Simulation summary

AlB2O6Sb in R-3 by r2SCAN, of the electrons alone, at long wavelengths → birefringence 0.126, refractive index 2.035
diamond-cubic Ge by r2SCAN, of the electrons alone, at long wavelengths → birefringence 0.000, refractive index 4.185; vs experiment: refractive index 4 (diamond, 300 K)
AsBiNiO5 in P-1 by HSE06, on the structure from r2SCAN+U, of the electrons alone, at long wavelengths → birefringence 0.095, refractive index 2.031
sillenite-type Bi12O20Ti by r2SCANh, of the electrons alone, at long wavelengths → birefringence 0.000, refractive index 2.323; vs experiment: refractive index 2.58 (single crystal, at 633 nm)
Ge7O16Ti in Immm by HSE06, of the electrons alone, at long wavelengths → birefringence 0.114, refractive index 2.026
ZnHfO3 in R-3c by PBE0, of the electrons alone, at long wavelengths → birefringence 0.040, refractive index 2.018
Hf2O6Ti in P42/mnm by r2SCAN0, of the electrons alone, at long wavelengths → birefringence 0.119, refractive index 2.104
β-MgMoO4 by HSE06, of the electrons alone, at long wavelengths → birefringence 0.023, refractive index 1.742; vs experiment: refractive index 1.82 (powder, at 589 nm, least principal value, grain immersion in white light)